* β-Li3PO4 (space group Pmn21): HSE06 calculated band gap 7.94 eV [expt.: Li3PO4 (Pnma): optical gap 8.37 eV (single crystal, 78 K, optical absorption edge at K = 100 cm-1)]
* Hf3N4 (space group Fd-3m): PBEsol calculated band gap 0.72 eV [expt.: Hf3N4 (I-43d): band gap 1.8 eV (at an unstated temperature, by x-ray absorption and emission)]
* trigonal Al₃BGa₂P₆ (space group P3m1): PBE0@PBE calculated band gap 2.09 eV
* trigonal GeSiTa (space group P3₂12), (112̄0) biaxial strain, ε = +1%: PBEsol calculated band gap 0.00 eV [expt.: unstrained GeSiTa (phase not stated): band gap 0 eV (metallic, no gap)]
* orthorhombic Cd₃Se₂Te₂Zn (space group Cmm2), -0.75% strain applied along the [010] axis: LDA calculated band gap 0.47 eV
* rhombohedral AlCo (space group R3̄m): WC calculated band gap 0.00 eV [expt.: AlCo (Pm-3m): band gap 0 eV (metallic, no gap)]
* rhombohedral Cd₂GeO₆Sn (space group R3): HSE06@PBE calculated band gap 3.15 eV
* Hf2SnO6 (space group P-3m1): GW (G0W0@PBE) calculated band gap 3.93 eV
* trigonal AuGaTe₂ (space group P3̄m1): HSE06 calculated band gap 0.00 eV
* trigonal F₆Li₂Zr: HSE06@PBE calculated band gap 9.37 eV
* pyrite-type CdS₂ (space group Pa3̄): PBE calculated band gap 1.19 eV
* trigonal Cd₂HgS₂Se (space group P3m1), pressurized to 1.5 GPa: PBE calculated band gap 0.20 eV
* rhombohedral GeO₆WZn₂ (space group R3): PBE calculated band gap 2.01 eV
* CuO₂Sn, ultrathin sheet: r²SCAN calculated band gap 0.00 eV
* cubic ordered CdTe₀.₂₅S₀.₇₅ (space group P4̄3m), uniaxially strained by +2.4% along [111], zero transverse strain: HSE06 calculated band gap 1.36 eV
* tetragonal AgCuLiS₂ (space group I4̄m2): PBEsol+D3(BJ) calculated band gap 0.00 eV
* MoReS₇SeV₂, ultrathin sheet: r²SCAN calculated band gap 0.62 eV
* cubic GeMg₂, pressurized to 0.5 GPa: HSE06@PBE calculated band gap 0.53 eV [expt.: GeMg2 (Fm-3m) at ambient pressure: band gap 0.57 eV (optical indirect gap)]
* orthorhombic Mn₂NiPt (space group Pmmm), (001) biaxial strain, ε = +0.5%: LDA (remark: doubtful) calculated band gap 0.00 eV
* zircon-type ScPO4 (space group I41/amd): PBE0+D3(BJ)-ATM calculated band gap 7.36 eV [expt.: band gap 7.2 eV]
* Mo₃SSe₅, ultrathin sheet: r²SCAN+rVV10 calculated band gap 1.59 eV
* GaB2N2P (space group Cm), at 10 GPa: rev-vdW-DF2 calculated band gap 0.98 eV
* orthorhombic CSi (space group Imm2), (001) biaxial strain, ε = -3%: r²SCAN calculated band gap 0.00 eV [expt.: unstrained CSi (hexagonal, P63mc): band gap 3.26 eV]
* tetragonal O₆Pb₂TiZr (space group P4mm), -3% (100) biaxial strain, out-of-plane dimension fixed: HSEsol calculated band gap 3.36 eV
* rhombohedral ordered Sc₀.₅Al₀.₅N (space group R3̄m): r²SCAN+rVV10 calculated band gap 0.91 eV
* cubic AlLaO₃: WC calculated band gap 3.40 eV [expt.: AlLaO3 (R-3c): band gap 5.6 eV (single crystal, optical measurement)]
* orthorhombic MoSe₉W₂ (space group Cmmm): r²SCAN calculated band gap 0.00 eV
* monoclinic AsNbP (space group Cm), uniaxially strained by -2.25% along [010], zero transverse strain: PBEsol calculated band gap 0.00 eV
* orthorhombic GaLaO₃ (space group Imma), uniaxially strained by +1.5% along [001], zero transverse strain: HSE06 calculated band gap 4.71 eV [expt.: unstrained GaLaO3 (Pnma): band gap 4.4 eV]
* monoclinic O₅SnW (space group Pc): PBE calculated band gap 0.77 eV
* orthorhombic ordered Mg₀.₅Zn₀.₅F₂ (space group Cmmm), (001) biaxial strain, ε = -1.5%: PBEsol calculated band gap 4.96 eV
* monoclinic ordered Hf₀.₇₅Zr₀.₂₅Se₂ (space group C2/m), (100) biaxial strain, ε = +1%: PBE calculated band gap 0.49 eV